Computed values

WC-type molybdenum phosphide by DFT (r2SCAN) => mean atomic volume 14.4 Å³ per atom [measured: volume = 14.35 Å³/atom (diffraction)]
tetragonal CdZn4O5 (I-4m2) by DFT (r2SCAN) => mean atomic volume 12.6 Å³ per atom
tetragonal DyPt2Ge2 (I4/mmm) by DFT (r2SCAN) => mean atomic volume 18.5 Å³ per atom
wurtzstannite CZTS by r²SCANh => mean atomic volume 19.8 Å³ per atom [measured: Cu2ZnSnS4 (I-4): volume = 20.02 Å³/atom (293 K, diffraction)]
cubic DyGa3 (Pm-3m) by DFT (r2SCAN) => mean atomic volume 18.9 Å³ per atom [measured: volume = 19.48 Å³/atom (diffraction)]
monoclinic MnAsSe4 (C2/m) by r²SCAN+rVV10 => mean atomic volume 22.2 Å³ per atom
Ta2Cr3Si (P63/mmc) by optB88-vdW => mean atomic volume 13.7 Å³ per atom
Ba2Au17 (R-3m) by DFT (r2SCAN) => mean atomic volume 20.4 Å³ per atom